Simulation summary

| crystal | symmetry | system | method | remark | result | measured |
|---|---|---|---|---|---|---|
| BiSbO4 | Cmmm | +0.8% uniaxial strain along [001] | PBE | - | longest Sb–X distance (X = first-shell neighbor) 2.108 angstrom; average lateral strain -0.246 % | - |
| hexagonal NbP (niobium monophosphide) | P-6m2 | - | PET-OMAD-S (machine-learned potential) | - | K_0 176 GPa | NbP (I41md): bulk modulus 207 GPa (synchrotron XRD in a diamond anvil cell) |
| orthorhombic InGaAsP | Pmm2 | - | PET-OMat-S (machine-learned potential) | - | modulus of rigidity (Hill average) 33.53 GPa; polycrystalline Young's modulus (Hill) 84.58 GPa | - |
| hexagonal CoAg | P-6m2 | - | PBEsol | - | electronic density of states near the Fermi level (within about 0.2 eV) 1.141 states/eV per atom; mean magnitude of the group velocity on the Fermi surface 2.999 10⁵ m/s; spin polarization near the Fermi level -73.17 %; maximum local spin moment 1.778 Bohr magnetons | - |
| cubic Al2CaS4 | Fd-3m | - | PBE | - | calculated minimum vertical band gap 2.665 eV | Al2CaS4 (Fddd): band gap 4.83 eV (single crystal, 13 K, optical absorption) |
| beta-manganese(IV) oxide | - | - | HSE06 | - | maximum local spin moment 2.519 Bohr magnetons | ordered moment 2.34 μB (rutile, for Mn, neutron scattering) |
| orthorhombic MgCd2Se3 | Imm2 | - | SCAN | - | V/N 28 Å3/atom | - |
| Hg2STe | P3m1 | -2% biaxial strain in the (0001) plane | r2SCANh | doubtful: the k-mesh, or the interpolation on it, may be too coarse | calculated band-gap energy 0.3 eV | - |
| ThCo2 | P6/mmm | - | r2SCAN+rVV10 | doubtful: a missing or small moment may come from starting with too little spin, or none | formation energy per atom 0.0 eV/atom | - |
| trigonal ScGaAl2N4 | P3m1 | - | PBEsol | doubtful | electron effective mass 0.27 m₀ | - |
| orthorhombic ordered Zr0.25Ti0.75Si | Cmc21 | - | r2SCAN | - | formation energy per atom -0.8 eV/atom | - |
| monoclinic tungstic oxide | P21/c | -2% biaxial strain in the (001) plane | PBEsol | - | longest O–X distance (X = first-shell neighbor) 1.993 angstrom; strain along the (001) plane normal 0.821 % | - |
| KMn8O13 | R-3 | - | PBE+U | - | formation energy per atom -2.0 eV/atom | - |
| orthorhombic ordered NiGe0.5Si0.5 | Pmm2 | +1.6% uniaxial strain along [100] | PET-OMat-S (machine-learned potential) | - | E(ε) − E(0) 0.190 meV per atom; longitudinal stress in uniaxial tension (+) or compression (−) 0.319 GPa | - |
| cuprous iodide-V | - | +1% uniaxial strain along [110] | PBE0 | - | calculated minimum vertical band gap 3.460 eV | unstrained CuI (sphalerite, F-43m): band gap 2.95 eV (298 K, direct) |
| trigonal HfZrVTe6 | P3m1 | +1.5% uniaxial strain along [1-100] | PBE+D3(BJ) | - | V/N 27 Å3/atom | - |